Calculated properties

AlNbRu$_{2}$ (space group Fm-3m)
functional: PET-MAD-S 1.6 (machine-learned potential)
longitudinal speed of sound in a polycrystal: 6.290 km/s
transverse speed of sound in a polycrystal: 3.520 km/s
elastic Debye temperature: 477.4 K

cubic BTO (space group Pm-3m)
functional: MACE-MPA-0 (machine-learned potential)
longitudinal speed of sound in a polycrystal: 7.267 km/s
transverse speed of sound in a polycrystal: 4.212 km/s
elastic Debye temperature: 590.3 K
measured: BaTiO3 (P4mm): longitudinal speed of sound = 5.47 km/s (ceramic, poled, along poling axis), transverse speed of sound = 3.03 km/s (density 5.5 g/cm3)

GeS (germanium monosulfide) (space group Fm-3m), at the lattice parameters of GeSe
functional: GGA-PBEsol
longitudinal speed of sound in a polycrystal: 4.906 km/s
transverse speed of sound in a polycrystal: 3.172 km/s
elastic Debye temperature: 372.6 K

rock-salt YSe (space group Fm-3m)
functional: PET-OMat-S (machine-learned potential)
longitudinal speed of sound in a polycrystal: 4.095 km/s
transverse speed of sound in a polycrystal: 1.713 km/s
elastic Debye temperature: 200.0 K

In$_{2}$LiPd (space group Fm-3m)
functional: PET-OMat-S (machine-learned potential)
longitudinal speed of sound in a polycrystal: 3.569 km/s
transverse speed of sound in a polycrystal: 1.783 km/s
elastic Debye temperature: 226.6 K

antifluorite magnesium germanide (space group Fm-3m), at the lattice parameters of Mg$_{2}$Si
functional: GGA-PBEsol
longitudinal speed of sound in a polycrystal: 6.037 km/s
transverse speed of sound in a polycrystal: 3.750 km/s
elastic Debye temperature: 445.6 K
measured: unstrained Mg2Ge (Fm-3m): Debye temperature = 492 K (from elastic constants measured by sound velocities at 80-300 K)

beta′-AgMg
functional: SevenNet-0 (machine-learned potential)
longitudinal speed of sound in a polycrystal: 3.567 km/s
transverse speed of sound in a polycrystal: 1.422 km/s
elastic Debye temperature: 180.9 K

Ge (germanium), pressure: 1.5 GPa
functional: GFN1-xTB (tight binding)
longitudinal speed of sound in a polycrystal: 4.972 km/s
transverse speed of sound in a polycrystal: 2.644 km/s
elastic Debye temperature: 305.4 K
measured: Ge (Fd-3m) at ambient pressure: longitudinal speed of sound = 5.41 km/s, transverse speed of sound = 3.1 km/s (293 K), Debye temperature = 374 K

rocksalt gallium(III) nitride
functional: vdW-DF2
longitudinal speed of sound in a polycrystal: 6.631 km/s
transverse speed of sound in a polycrystal: 4.090 km/s
elastic Debye temperature: 608.4 K
measured: GaN (P63mc): longitudinal speed of sound = 7.799 km/s (single crystal, average of measured single-crystal elastic constants), transverse speed of sound = 4.44 km/s (from the single-crystal elastic constants), Debye temperature = 653 K (single crystal, from elastic constants, average of measured single-crystal elastic constants)

ZrNF (zirconium nitride fluoride) (space group F-43m)
functional: PET-MAD-S 1.6 (machine-learned potential)
longitudinal speed of sound in a polycrystal: 7.039 km/s
transverse speed of sound in a polycrystal: 3.169 km/s
elastic Debye temperature: 470.9 K

antiperovskite OPbSr$_{3}$
functional: MACE-MPA-0 (machine-learned potential)
longitudinal speed of sound in a polycrystal: 3.938 km/s
transverse speed of sound in a polycrystal: 2.415 km/s
elastic Debye temperature: 261.4 K

C (space group Fd-3m)
functional: GGA-PBEsol
longitudinal speed of sound in a polycrystal: 18.02 km/s
transverse speed of sound in a polycrystal: 12.18 km/s
elastic Debye temperature: 2225 K
measured: longitudinal speed of sound = 18 km/s (diamond, 293 K), transverse speed of sound = 12.8 km/s (diamond), Debye temperature = 2230 K (diamond)

MgHgAl4O8 (space group F-43m)
functional: MACE-MPA-0 (machine-learned potential)
longitudinal speed of sound in a polycrystal: 7.144 km/s
transverse speed of sound in a polycrystal: 3.701 km/s
elastic Debye temperature: 562.0 K

B1 lanthanum nitride
functional: MACE-MPA-0 (machine-learned potential)
longitudinal speed of sound in a polycrystal: 5.500 km/s
transverse speed of sound in a polycrystal: 3.007 km/s
elastic Debye temperature: 376.7 K
measured: Debye temperature = 300 K (B1, calorimetric, computed per mole of metal atoms, not per mole of all atoms, low-temperature specific heat)

zincblende GeSi
functional: GFN1-xTB (tight binding)
longitudinal speed of sound in a polycrystal: 5.950 km/s
transverse speed of sound in a polycrystal: 3.274 km/s
elastic Debye temperature: 381.3 K

niobium iron antimonide half-Heusler
functional: PET-OMat-S (machine-learned potential)
longitudinal speed of sound in a polycrystal: 5.565 km/s
transverse speed of sound in a polycrystal: 3.227 km/s
elastic Debye temperature: 409.5 K
measured: Debye temperature = 375 K (polycrystal, calorimetric, C/T vs T² fit below 11 K)

rocksalt silicon carbide
functional: GGA-PBE
longitudinal speed of sound in a polycrystal: 11.33 km/s
transverse speed of sound in a polycrystal: 7.060 km/s
elastic Debye temperature: 1140 K
measured: SiC (3C, F-43m): Debye temperature = 1200 K; SiC (phase not stated): longitudinal speed of sound = 12099 m/s (ceramic), transverse speed of sound = 7220 m/s (ceramic, sintered plate, average of nine points, ultrasonic pulse-echo)

CaO$_{6}$Sn$_{2}$Sr (space group Fm-3m)
functional: MACE-MPA-0 (machine-learned potential)
longitudinal speed of sound in a polycrystal: 6.793 km/s
transverse speed of sound in a polycrystal: 3.887 km/s
elastic Debye temperature: 537.8 K

Cu$_{3}$In (space group Pm-3m)
functional: PET-MAD-S 1.6 (machine-learned potential)
longitudinal speed of sound in a polycrystal: 4.368 km/s
transverse speed of sound in a polycrystal: 2.235 km/s
elastic Debye temperature: 310.4 K

cubic germanium monoselenide
functional: GGA-PBE
longitudinal speed of sound in a polycrystal: 4.565 km/s
transverse speed of sound in a polycrystal: 2.804 km/s
elastic Debye temperature: 325.3 K

AgBi3 (space group Pm-3m)
functional: MACE-MPA-0 (machine-learned potential)
longitudinal speed of sound in a polycrystal: 2.289 km/s
transverse speed of sound in a polycrystal: 0.791 km/s
elastic Debye temperature: 87.17 K

Cu$_{4}$MoTi (space group F-43m)
functional: PET-OMat-S (machine-learned potential)
longitudinal speed of sound in a polycrystal: 5.232 km/s
transverse speed of sound in a polycrystal: 2.579 km/s
elastic Debye temperature: 363.6 K

Al5Co3 (space group Im-3m)
functional: MACE-MPA-0 (machine-learned potential)
longitudinal speed of sound in a polycrystal: 6.896 km/s
transverse speed of sound in a polycrystal: 3.633 km/s
elastic Debye temperature: 522.5 K

rock-salt InP (space group Fm-3m)
functional: PET-MAD-S 1.6 (machine-learned potential)
longitudinal speed of sound in a polycrystal: 4.979 km/s
transverse speed of sound in a polycrystal: 2.922 km/s
elastic Debye temperature: 351.2 K
measured: InP (F-43m): longitudinal speed of sound = 5.13 km/s, transverse speed of sound = 3.1 km/s; InP (zincblende, F-43m): Debye temperature = 321 K (300 K)